Calculated properties

crystal  symmetry  system  method  remark  result  observed
half-Heusler NiMnSb  -  (1 1 0) facet, film thickness 6.2 Å  PBEsol  -  work function 4.46 eV  -
NaZnSb  -  film, in (100) orientation,, thickness ≈ 9 Å, Sn substituted for the outermost Zn  HSEsol  -  IP 4.06 eV  -
BP  -  (10-10) film, about 8 Å thick, with Ga for the outermost B  PBEsol  -  density of states N(E) averaged over approximately E$_{F}$ ± 0.2 eV 0.344 states/eV per atom  -
Ta$_{2}$VC$_{3}$  Immm  (1 0 0) facet, film thickness 9.2 Å  r2SCAN  -  density of states N(E) averaged over approximately E$_{F}$ ± 0.2 eV 0.397 states/eV per atom  -
ordered Hf$_{1.5}$Zr$_{1.5}$CN$_{2}$  Amm2  -  PBE  -  enthalpy of formation -1.54 eV per atom  -
α-quartz SiO2  P3121  (0001) surface, 12.7 Å film  PBE  -  CBM depth below vacuum 4.67 eV  SiO2 (phase not stated): electron affinity 0.9 eV
PbGeSi$_{14}$  P$\bar{4}$2m  Li$_{\mathrm{i}}^{0}$, vs. pure elements, 32 atoms/cell  PBEsol  -  E$_{f}$ -0.13 eV  -
LaPd$_{2}$Sb$_{2}$  P4/nmm  (1 0 0) facet, film thickness 9.3 Å  PET-OMat-S (machine-learned potential)  -  surface energy 0.68 J/m2  -
ferroelectric LiNbO3  R3c  -  r2SCAN  -  computed widest band gap in the vicinity of the Fermi level 3.984 eV; computed energy gap between occupied and unoccupied states 3.984 eV  band gap 4.0 eV (approximate value)
Au$_{3}$CuIn$_{2}$  -  film, in (110) orientation,, thickness ≈ 8 Å, Al substituted for the outermost In  PBEsol  -  avg. NN distance r$_{NN}$ 2.700 angstrom; thickness d from the bottommost to the topmost atom 5.003 angstrom; nearest-neighbour separation between a substitutional atom and the host film 2.646 angstrom  -
InS  P6$_{3}$/mmc  atomically thin sheet, layer count 1  PBE+D3(BJ)  -  enthalpy of formation -0.54 eV per atom  -
C  -  N$_{\mathrm{C}}$ in a sheet, 1/32 substitution  PBE  doubtful  net spin magnetization integrated over the cell 0.500 μB; maximum spin magnetic moment on a single atom 0.054 μB  -
GeTe  -  atomically thin sheet  PBE0@PBE  -  computed VBM–CBM gap 1.86 eV  -
MgCdZnTe3  P3m1  -  PBEsol+D3  -  average electron effective mass 0.08 m_e  -
Ga$_{2}$AlAs$_{2}$Sb  P3m1  (11$\bar{2}$0) facet, film thickness 4.1 Å  MACE-MPA-0 (machine-learned potential)  -  surface energy 0.47 J/m2  -
GeSi$_{11}$  C2  -  HSE06  -  computed widest band gap in the vicinity of the Fermi level 1.268 eV; computed energy gap between occupied and unoccupied states 1.268 eV  -
rock-salt ScN  -  -  PBEsol  -  density of states N(E) averaged over approximately E$_{F}$ ± 0.4 eV 0.037 states/eV per atom  -
ordered MgS$_{0.5}$Se$_{0.5}$  R3m  H$_{\mathrm{i}}^{0}$, calculated in a cell of 32 atoms  HSE06@PBE  -  computed widest band gap in the vicinity of the Fermi level 1.638 eV; computed energy gap between occupied and unoccupied states 1.638 eV; net spin magnetization integrated over the cell 1 μB; maximum spin magnetic moment on a single atom 0.186 μB  -
β-Si3N4  P63/m  C substituting for N (site 1 of 2), 1 in 16  HSE06@PBE  -  computed widest band gap in the vicinity of the Fermi level 3.142 eV; computed energy gap between occupied and unoccupied states 1.913 eV; net spin magnetization integrated over the cell 1 μB; maximum spin magnetic moment on a single atom 0.226 μB  undoped Si3N4 (amorphous): band gap 5.0 eV (298 K)
AlN  Fm-3m  (001) surface, 4.0 Å film  PBEsol  -  computed minimum direct energy gap 3.091 eV  AlN (F-43m): smallest direct gap 5.93 eV (film, spectroscopic ellipsometry)
AlBP$_{2}$  P3m1  (11$\bar{2}$0) facet, film thickness 10.5 Å  PBEsol  -  avg. NN distance r$_{NN}$ 2.050 angstrom; distance between the top and bottom atomic planes of the slab 9.618 angstrom; min. internuclear distance 1.913 angstrom  -
YInN$_{2}$  P4/mmm  Y$_{\mathrm{i}}^{0}$, vs. pure elements, 32 atoms/cell  rev-vdW-DF2  doubtful: it includes the strain energy of another functional's geometry  E$_{f}$ 2.07 eV  -
ordered Sn$_{0.25}$Ge$_{0.25}$Si$_{0.5}$O$_{2}$  C2  -  r2SCAN  -  average electron effective mass 0.60 m_e  -
ordered MgSn$_{0.5}$Ge$_{0.5}$O$_{3}$  R3  V$_{\mathrm{Sn}}^{0}$, calculated in a cell of 40 atoms  vdW-DF-cx  -  net spin magnetization integrated over the cell 4 μB; maximum spin magnetic moment on a single atom 0.574 μB  -
CdO  Fm$\bar{3}$m  (0 0 1) facet, film thickness 7.1 Å  PBEsol  doubtful  work function 4.98 eV  -
BaCaSi4  C2221  -  PET-OMAD-S (machine-learned potential)  -  V/N 22.9 Å³/atom  -
ordered In$_{0.5}$Ga$_{0.5}$N  P3m1  C$_{\mathrm{N}}$ (next to 1 Ga and 3 In), at a (0001) biaxial strain of +0.75% (ordered structure's axes), site fraction 1/18  MACE-MPA-0 (machine-learned potential)  -  substitution energy E$_{sub}$ 2.20 eV  -
Nb2Si3C5  Imm2  B substituting for C (site 3 of 3), 10% B  PBEsol  -  density of states N(E) averaged over approximately E$_{F}$ ± 0.4 eV 0.413 states/eV per atom  -
RuCoIrNiSi$_{8}$  P2/m  -  r2SCAN  -  enthalpy of formation -0.39 eV per atom  -
ScZnAlO$_{4}$  R3m  (11$\bar{2}$0) facet, film thickness 6.5 Å  PBEsol  -  surface energy 0.41 J/m2  -
SnC$_{3}$Si$_{8}$  C222  -  PBEsol  -  theoretical density 3.399 g/cm3; avg. NN distance r$_{NN}$ 2.009 angstrom; cell parameter a 4.985 angstrom; lattice parameter b 14.92 angstrom; length of lattice vector c 4.983 angstrom; average distance between Sn and its 4 nearest neighbours 2.450 angstrom  -
Ti3Nb2N5  Immm  (001) surface, 7.6 Å film  r²SCAN+rVV10  -  density of states N(E) averaged over approximately E$_{F}$ ± 0.2 eV 0.471 states/eV per atom  -